HSE06 run on W3TeSe5 (Cmc21) finished: calculated minimum direct energy gap = 1.69 eV
HSE06 run on BaVO2(PO4) (P21/c) finished: calculated minimum direct energy gap = 4.19 eV
r2SCAN run on V36Au12C25 (C2/m) finished: volumetric mass density = 9.05 g cm⁻³, energy above the convex hull of competing phases = 9 meV atom⁻¹, cohesive energy of the solid = 6.00 eV per atom, D(EF) = 0.57 per eV per atom
r2SCAN run on Bi8In3IrTa3SbO28(01-1) slab (P1) (remark: may be polar) finished: γ_surf = 0.9 J m-2
r2SCAN run on Hf2Hg (I4/mmm) finished: volume = 22 Å³ per atom
r²SCAN+rVV10, without spin-orbit coupling, at 300 K run on ordered Mg0.75Zn0.25Se (I-42m) finished: electron DOS mass = 0.20 m₀, hole density-of-states effective mass = 3.65 m₀
r2SCAN run on Ba4Sc2Ti2O11 (P4/mmm) finished: volume = 14 Å³ per atom
r2SCAN run on Nb2CuZn2Al (Cmcm) finished: volume = 15 Å³ per atom
HSE06 run on BiMg7AlTe7 (R3m) finished: calculated Eg = 1.5 eV
r2SCAN run on BaLaSiO3N(010) slab (Pnma) finished: γ_surf = 1.0 J m-2
r2SCAN run on Pt3Si (Immm) finished: E_f = -0.6 eV per atom; vs observed: Pt3Si (phase not stated): formation enthalpy -210.9 kJ/mol, or -0.5464 eV/atom
r2SCAN run on Ca3LaO4 (Pm-3m) finished: E_f = -3.1 eV per atom
r2SCAN run on Cd2Zr3O8(100) slab (C2/m) finished: E_vac − E_VBM = 6.4 eV
r²SCAN+U+rVV10 run on NiSe2O7 (P21) finished: compression modulus = 42 GPa
r2SCAN run on TiVN (P4/nmm) finished: calculated Eg = 0.0 eV
r2SCAN run on Fe2SiB2 (Cmmm) finished: net magnetization = 0.5 μB/atom
HSE06 run on NbO2Br (Pnma) finished: calculated Eg = 3.1 eV
HSE06 run on Ba2SnB6O6S6 (R-3) finished: calculated Eg = 3.3 eV
r2SCAN run on CaAu3Cd2(10-13) slab (P63/mmc) finished: γ_surf = 0.8 J m-2
r²SCAN+rVV10 run on Ta35AgTe5Se5 (P4) finished: volume = 20 Å³ per atom
HSE06 run on Sc2V4O9 (P-3c1) finished: calculated minimum direct energy gap = 2.56 eV, volumetric mass density = 4.57 g cm⁻³, energy above the convex hull of competing phases = 41 meV atom⁻¹
r²SCAN+D4 run on Y2Cu2O2(OH)SeS (R3m) finished: E_f = -2.1 eV per atom
r2SCAN run on PdSb2 (Pa-3) finished: volume = 23 Å³ per atom; vs observed: volume 22.51 Å³/atom (diffraction)
r2SCAN run on GdBiV5O14(PO4) (P1) finished: E_f = -2.5 eV per atom